Calculated properties

Formula  Symmetry  System  Functional  Remark  Result  experiment
TiAgAl  No. 194  -  PBEsol  -  lowest optical phonon at the zone centre (negative if imaginary) 85.03 cm⁻¹  -
Ti4Ru3  R-3  -  PET-OMat-S (machine-learned potential)  -  shear modulus (Hill average) 81.70 GPa; Young's modulus (Hill average) 213.9 GPa; elastic constant C11 291.1 GPa; elastic constant C12 128.5 GPa; elastic constant C13 141.0 GPa; elastic constant C33 276.8 GPa  -
Pb2HgSnS4  R-3m  -  GW (G₀W₀@r2SCAN)  -  calculated smallest direct gap 0.669 eV  -
C6H9NO4S  P21/c  -  r2SCAN-L  -  calculated smallest direct gap 3.835 eV  -
TlBiF6  No. 148  -  HSEsol  -  calculated smallest direct gap 3.005 eV  -
SiO2  Cc  -  PBEsol  -  volume 15.5 Å³/atom  volume 14.74 Å³/atom (diffraction)
CS2  Cmce  at 0.5 GPa  HSE06+D3  -  calculated smallest direct gap 4.015 eV  -
KMg3CdP3  No. 25  -  mBEEF  -  electron effective mass 0.44 m_e  -
Hf6AlGaN  No. 156  -  r²SCAN  -  formation energy -0.62 eV/atom  -
NaLaIn2I6  No. 146  -  PBEsol  -  hole mass (harmonic mean over directions) 1.098 m_e; shear modulus (Hill average) 3.07 GPa; Young's modulus (Hill average) 8.56 GPa; elastic constant C11 19.96 GPa; elastic constant C12 15.38 GPa  -
LiAgAlInS4  I-4  -  AM05  -  electron effective mass 0.28 m_e  -
CdAlPTe  R3m  -  MS2  doubtful: it includes the strain energy of another functional's geometry  formation energy -0.40 eV/atom  -
Cu2SiP2  No. 122  -  PBEsol  -  volume 15.4 Å³/atom  -
Cs2Hg2Br2I3Cl  No. 6  -  SevenNet-0 (machine-learned potential)  doubtful: it relaxed to a cell whose proportions differ from the given one's by over 8%  volume 50.0 Å³/atom  -
VHfCN  No. 160  -0.75% axial strain in the [1-100] direction  PBEsol  -  volume 10.2 Å³/atom  -
Cu2I4BrCl  Pm  -  r²SCAN  -  lattice constant a 4.074 Å; lattice constant b 12.13 Å; lattice constant c 5.262 Å; density 4.914 g/cm³; mean distance to the nearest neighbour 2.470 Å; β of the conventional cell 103.0 °  -
Zr2I5F  No. 38  -  LDA  -  density of states within about 0.2 eV of the Fermi level 0.268 states/eV per atom  -
ScMnTiSi2  C2/m  -  PET-OMat-S (machine-learned potential)  -  volume 15.4 Å³/atom  -
Ga2CuAgO4  No. 187  -  MACE-MPA-0 (machine-learned potential)  -  volume 12.0 Å³/atom  -
UNi4Sn  F-43m  -  PBEsol  -  lowest optical phonon at the zone centre (negative if imaginary) -28.70 cm⁻¹  -
Hf2CoCu3Al2  P3m1  -  MACE-MPA-0 (machine-learned potential)  -  elastic constant C44 65.16 GPa; Poisson's ratio (Hill average) 0.289; longitudinal speed of sound in a polycrystal 5.057 km/s; transverse speed of sound in a polycrystal 2.754 km/s; elastic Debye temperature 370.3 K  -
CsGeTaS5  No. 2  -  PBE0  -  calculated smallest direct gap 2.565 eV  -
Mg2AgF5  No. 63  biaxially strained by +1% in the (001) plane  PBEsol  -  energy relative to the unstrained cell 0.998 meV/atom; mean in-plane stress, positive in tension 1.272 GPa  -
Y3Sc3Al2N8  R3m  -0.75% uniaxial strain along [1-100]  HISS  -  calculated band gap 1.58 eV  -
Sr2Ca2SbBiSe  No. 107  -  PBEsol  -  hole mass (harmonic mean over directions) 0.304 m_e  -
Cs3NaTe4  Immm  +1.6% uniaxial strain along [001]  r²SCAN  -  energy relative to the unstrained cell 0.809 meV/atom; uniaxial stress, positive in tension 0.347 GPa  -
V3Cr2Al  No. 123  -  PBEsol  -  volume 12.6 Å³/atom  -
Fe2CoCuB4  No. 44  -0.8% axial strain in the [100] direction  MACE-MPA-0 (machine-learned potential)  -  energy relative to the unstrained cell 0.329 meV/atom; uniaxial stress, positive in tension -1.670 GPa  -
C21H12OSe2  No. 13  -  r2SCAN+rVV10  -  hole mass (harmonic mean over directions) 1.230 m_e  -
ScSH  No. 187  -  TM  -  formation energy -1.54 eV/atom  -
NpSi3  No. 123  biaxially strained by +2.4% in the (001) plane  OFR2  -  density of states within about 0.4 eV of the Fermi level 0.990 states/eV per atom; largest spin moment on one atom 2.702 μB; energy relative to the unstrained cell 13.02 meV/atom; mean in-plane stress, positive in tension 5.295 GPa  -
Mg2Co2Ga3  No. 12  -  PET-OMat-S (machine-learned potential)  -  shear modulus (Hill average) 37.98 GPa; Young's modulus (Hill average) 98.54 GPa; Poisson's ratio (Hill average) 0.297; longitudinal speed of sound in a polycrystal 4.809 km/s; transverse speed of sound in a polycrystal 2.584 km/s; elastic Debye temperature 343.3 K  -